DFT results

Hf2CuAl in P3m1, No. 156
functional: SevenNet-0 (machine-learned potential)
K0: 79 GPa

HfZrGe2O8 in I-4
functional: SevenNet-l3i5 (machine-learned potential)
c44: 67.33 GPa
ν (Hill average): 0.325
vL (polycrystal): 6.792 km s⁻¹
transverse sound velocity vt of the polycrystalline aggregate: 3.456 km s⁻¹
elastic Debye temperature θD: 523.1 K

ordered Ge0.25Si0.75 in R3m, No. 160, biaxially strained by +3% in the (0001) plane
functional: PBEsol
volume per atom: 22.1 Å3/atom

CdHg3S3Te in P3m1
functional: PBEsol
calculated density: 7.089 g/cc
mean nearest-neighbour distance: 2.575 Å
cell length a: 4.262 Å
c lattice constant: 13.97 Å
average Hg-site bond length (4 nearest neighbors): 2.638 Å

MgZn3SSe3 in Pm, No. 6, biaxially strained by -2% in the (001) plane
functional: r²SCAN
cell length a: 7.859 Å
b-axis lattice constant: 3.927 Å
c lattice constant: 11.58 Å
calculated density: 4.547 g/cc
mean nearest-neighbour distance: 2.413 Å
shortest S–X distance (X in the first shell): 2.345 Å

InAlSe3 in P6_3/mmc, No. 194
functional: PBE+D3(BJ)
K0: 64 GPa

BaSrTi2O6 in Fm-3m, No. 225
functional: PBEsol
energy difference ΔE with respect to the P4/mmm arrangement having 33% dissimilar-atom pairs: 6.445 meV/atom

RuNiAl2 in P4/mmm, No. 123
functional: r²SCAN
mean density of states in a window of roughly ±0.2 eV centred on EF: 0.330 states/eV per atom
mean Fermi speed: 5.508 10⁵ m/s
GH: 114.4 GPa
Young's modulus E in the Hill approximation: 286.8 GPa
c11: 314.6 GPa
c12: 137.8 GPa

ordered NiGe0.5Si0.5 in P2_1/m, No. 11, +2.4% biaxial (001) strain at constant perpendicular cell length
functional: PBEsol
mean density of states in a window of roughly ±0.2 eV centred on EF: 0.277 states/eV per atom
energy relative to the unstrained structure: 16.84 meV/atom
mean in-plane stress σ∥ (positive = tensile): 8.540 GPa

Y2GaAlN4 in Imma, No. 74, Imma ordering, 46% unlike pairs
functional: MACE-MPA-0+D3(BJ) (machine-learned potential)
total-energy difference E − E(ordered P2/m): -1.932 meV/atom

BiTeCl in P6_3mc, No. 186, biaxially strained by +1.6% in the (0001) plane
functional: PBE0
theoretical direct band gap: 2.237 eV
measured: unstrained BiTeCl (polar hexagonal layered, P63mc): band gap = 0.7 eV (optical spectroscopy)

CoPt3Si8 in Cmmm, No. 65, -1.5% strain applied along the [001] axis
functional: PBE
cell length a: 8.062 Å
b-axis lattice constant: 11.61 Å
c lattice constant: 3.929 Å
calculated density: 7.844 g/cc
mean nearest-neighbour distance: 2.395 Å
shortest Si–X distance (X in the first shell): 2.337 Å

NiAg in R-3m, No. 166
functional: PBEsol
volume per atom: 13.5 Å3/atom

SrTiNi2P2 in R3m, No. 160
functional: PBE
mean density of states in a window of roughly ±0.2 eV centred on EF: 0.375 states/eV per atom

AgAuF4 in I4/mcm, No. 140
functional: GLLB-SC
theoretical direct band gap: 2.463 eV

BaFe2ZrO6 in P4/mmm, No. 123
functional: r²SCAN
remark: doubtful
maximum atom-resolved spin moment: 3.216 μ_B

andalusite (Al2SiO5), biaxially strained by -2.25% in the (001) plane
functional: PBE
remark: doubtful
energy relative to the unstrained structure: 9.987 meV/atom

double perovskite Cs2NaInF6
functional: PBEsol
volume per atom: 17.5 Å3/atom
measured: volume = 17.65 Å³/atom (diffraction)

Ba2SrZr3O9 in Cmmm, No. 65
functional: TPSS
remark: doubtful: it includes the strain energy of another functional's geometry
heat of formation: -3.36 eV per atom

CoPt in Pm-3m, No. 221
functional: PBEsol
calculated density: 16.10 g/cc
mean nearest-neighbour distance: 2.572 Å
cell length a: 2.970 Å
average Pt-site bond length (8 nearest neighbors): 2.572 Å
measured: CoPt (phase not stated): density = 15.74 g/cm³ (annealed, partially ordered)

W2ReS6O3 in Cmmm
functional: PBEsol
volume per atom: 22.3 Å3/atom

AuTlCl4 in C2/m, No. 12
functional: PBE+D3(BJ)
heat of formation: -0.49 eV per atom

CsCl-type TlI
functional: PBE
K0: 17 GPa
measured: TlI (Cmcm): bulk modulus = 17.1 GPa

Fe2CoNi in P4/mmm, at 5 GPa
functional: PBEsol
volume per atom: 10.7 Å3/atom